{"formula": "WPtAl2", "sg": "P4/mmm", "xc": "r2SCAN meta-GGA", "volume [Å³ per atom]": 15}
{"formula": "TiNb2Pt", "sg": "Ama2", "xc": "r2SCAN+SOC", "volume [Å³ per atom]": 17}
{"formula": "ScAl₂Si (scandium aluminum silicide)", "sg": "Cmcm, #63", "xc": "r2SCAN meta-GGA", "volume [Å³ per atom]": 17}
{"formula": "Ruddlesden-Popper Zn₂K₃F₇", "case": "+1.6% biaxial strain in the (100) plane", "experiment": "unstrained Zn2K3F7 (I4/mmm): volume 14.60 Å³/atom (diffraction)", "xc": "optB88-vdW", "volume [Å³ per atom]": 15}
{"formula": "calcium zinc oxysulfide", "sg": "P6₃mc, #186", "case": "+0.75% uniaxial strain along [11-20]", "xc": "SCAN+rVV10", "volume [Å³ per atom]": 17}
{"formula": "CrGe₂ (chromium germanide)", "sg": "P6₂22, #180", "xc": "r2SCAN meta-GGA", "volume [Å³ per atom]": 14}
{"formula": "Ca₃Al₂Se₆ (calcium aluminum selenide)", "sg": "R3, #146", "xc": "optPBE-vdW", "volume [Å³ per atom]": 29}
{"formula": "3R-NbSe2", "sg": "R3m", "experiment": "volume 21.62 Å³/atom (diffraction)", "xc": "rVV10", "volume [Å³ per atom]": 23}
{"formula": "antifluorite lithium oxide", "case": "-1% uniaxial strain along [001]", "experiment": "unstrained Li2O (Fm-3m): volume 8.18 Å³/atom (diffraction)", "xc": "rigid-ion Morse (force field)", "volume [Å³ per atom]": 8}
{"formula": "LaPtGe3", "sg": "I4mm", "case": "-1.5% uniaxial strain along [001]", "xc": "r2SCAN+SOC", "volume [Å³ per atom]": 20}
{"formula": "Zr₂N₂O", "sg": "C2/m, #12", "xc": "r2SCAN meta-GGA", "volume [Å³ per atom]": 15}
{"formula": "Ta₂Ru₃VN₆ (tantalum ruthenium vanadium nitride)", "sg": "P6̄m2, #187", "xc": "LAK", "volume [Å³ per atom]": 11}
{"formula": "Gd₃InO (gadolinium indium oxide)", "sg": "P4̄m2, #115", "xc": "DFT (PBEsol)", "volume [Å³ per atom]": 22}
{"formula": "LaZr₂NbO₈ (lanthanum zirconium niobium oxide)", "sg": "I4̄, #82", "xc": "r2SCAN meta-GGA", "volume [Å³ per atom]": 13}
{"formula": "intermetallic CaNiPt₂Al₂", "sg": "Cmmm, #65", "xc": "r2SCAN meta-GGA", "volume [Å³ per atom]": 17}
{"formula": "GeSbTe₃", "sg": "R3m, #160", "case": "-1.6% uniaxial strain along [1-100]", "xc": "optB88-vdW", "volume [Å³ per atom]": 31}
{"formula": "ZrIrCoAl", "sg": "F-43m", "xc": "mBEEF", "volume [Å³ per atom]": 15}
{"formula": "dipotassium diselenide", "sg": "P6₃/mmc, #194", "xc": "r2SCAN+D3(BJ)", "volume [Å³ per atom]": 33}
{"formula": "GaSBr", "sg": "C2/m, #12", "xc": "r2SCAN+rVV10", "volume [Å³ per atom]": 26}
{"formula": "intermetallic MoPd₃", "sg": "R3̄m, #166", "xc": "DFT (PBEsol)", "volume [Å³ per atom]": 15}
{"formula": "zirconium trisulfide", "sg": "P2₁/m, #11", "xc": "SevenNet-0+D3(BJ) (machine-learned potential)", "volume [Å³ per atom]": 20}
{"formula": "Al₂InP₂As", "sg": "I4̄m2, #119", "case": "-1.2% uniaxial strain along [110]", "xc": "GFN1-xTB (tight binding)", "volume [Å³ per atom]": 23}
{"formula": "intermetallic TaRuNiCu", "sg": "Pmmm, #47", "xc": "MACE-MPA-0 (machine-learned potential)", "volume [Å³ per atom]": 13}
{"formula": "rock-salt calcium oxide", "sg": "Fm3̄m, #225", "case": "+3% uniaxial strain along [110]", "experiment": "unstrained CaO (Fm-3m): volume 13.92 Å³/atom (298 K, diffraction)", "xc": "DFT-LDA", "volume [Å³ per atom]": 13}